When Ca₉La₂O₉ [I4/mmm] is calculated with DFT (r2SCAN), the magnetic moment per atom is 0.00 μ_B/atom. When CoMnF₆ [P2/c] is calculated with r²SCAN+U, the transport spin polarization for the optimal current direction is 0.00 %, the largest altermagnetic splitting between spin-up and spin-down bands is 0.00 eV, the mean altermagnetic band splitting is 0.000 eV and the altermagnetic (AM) stabilisation energy ΔE = min(E_non-AM) − min(EAM) is -7.0 meV per magnetic atom. We ran DFT (r2SCAN) on cubic lanthana (no spin) and found that its cell volume per atom is 18.4 Å3/atom. When La2O3 (Ia-3) is measured, the volume is 18.62 Å³/atom (diffraction). When Li₃Mo₄O₅N₃ [P1] (no spin) is calculated with r²SCANh, the formation energy is -1.46 eV atom⁻¹. When SrCa₂In₂N₄ [Cmmm] is calculated with DFT (r2SCAN), the magnetic moment per atom is 0.00 μ_B/atom. We ran DFT (r2SCAN) on silver aluminum oxide [P31m] and found that its magnetic moment per atom is 0.00 μ_B/atom. When ScMnB₃C [Pbam] (double counting: fixed, bands: r2scan, kelvin: 600) is calculated with r²SCAN+DMFT at 600 K with a fixed double counting, paramagnetic, the DMFT bandgap Eg in the PM phase is 0.0 eV, the DMFT mass enhancement is 1.33, the DMFT-calculated electronic heat capacity coefficient per f.u. is 5.7 mJ/(mol K²), the long-lived local magnetic moment (DMFT) is 0.31 μB and the largest DMFT instantaneous local moment m_inst along the spin quantisation axis is 1.73 μB. We ran r²SCAN+U on Ni3HfO5 [Pmn21] and found that its ρ is 6.61 g/cm^3 and its energy relative to competing phases is 251 meV/atom. When LiCa2Cu4FeO8 [P-4m2] is calculated with r²SCAN+U, the highest magnetic moment on any atom is 2.70 μB, the magnetization is 0.00 T and the energy of the lowest non-ferromagnetic order relative to the ferromagnetic state is -32 meV per magnetic atom. When SrRuN [P4₂/mmc] is calculated with DFT (PBEsol), the cell volume per atom is 17.7 Å3/atom. When Re2FeB [P63/mmc] is calculated with DFT (r2SCAN), the bulk modulus K is 240 GPa. We ran PBEsol+Gutzwiller on LiTi₂Co₂Rh₄Sn₃ [P-3m1] (bands: pbesol) and found that its ratio of the Gutzwiller effective mass to the band mass is 1.18, its T-linear electronic heat capacity coefficient per formula unit within the Gutzwiller approximation (GA) is 33.4 mJ/(mol K²) and its √⟨m_z²⟩ on the most magnetic site (DFT+Gutzwiller) is 1.49 μB. We ran DFT (r2SCAN) on NiBe3O [P-4m2] and found that its cell volume per atom is 7.9 Å3/atom. We ran r²SCAN+rVV10 on ordered LaSb₀.₈P₀.₂ [R-3m] and found that its ρ is 6.05 g/cm^3, its energy relative to competing phases is 20 meV/atom, its atomisation energy per atom is 5.15 eV atom⁻¹ and its density of states at the Fermi level is 0.07 per eV per atom. When Mn₂Pd₄As [P-4m2] is calculated with DFT (r2SCAN), the formation energy is -0.37 eV atom⁻¹. When SrGdMnRhO₆ [P2₁] is calculated with r²SCAN+U (remark: the magnetic order is undecided), the highest magnetic moment on any atom is 6.87 μB, the magnetization is 1.01 T and the energy of the lowest non-ferromagnetic order relative to the ferromagnetic state is 1 meV per magnetic atom. When ZnFeAuSe₃ [Pca2₁] is calculated with r²SCAN+rVV10, the formation energy is -0.34 eV atom⁻¹. When Li₇O₂ [P2₁/m] is calculated with DFT (r2SCAN), the ρ is 1.10 g/cm^3, the energy relative to competing phases is 75 meV/atom, the atomisation energy per atom is 3.10 eV atom⁻¹ and the density of states at the Fermi level is 0.16 per eV per atom. When CoPd4Zn3 [I4/mmm] is calculated with DFT (r2SCAN), the cell volume per atom is 13.8 Å3/atom. We ran r²SCAN+rVV10 on ZnAl₄As₄Se [R3m] and found that its bulk modulus K is 75 GPa. We ran r²SCANh on orthorhombic PZO and found that its computed direct gap Eg^dir is 3.93 eV, its ρ is 8.04 g/cm^3 and its energy relative to competing phases is 40 meV/atom. Experiment gives it a density of 8.3 g/cm³. We ran r²SCAN+rVV10 on Ta₃Ni₄WTe₄ [P2/m] and found that its bulk modulus K is 59 GPa. We ran DFT (r2SCAN) on ScRhB [Pbam] and found that its magnetic moment per atom is 0.00 μ_B/atom. We ran DFT (r2SCAN) on the (3-2-12) LaAl₇V₆O₁₈ surface [R-3] (remark: may be polar) and found that its surface energy σ is 1.32 J/m2.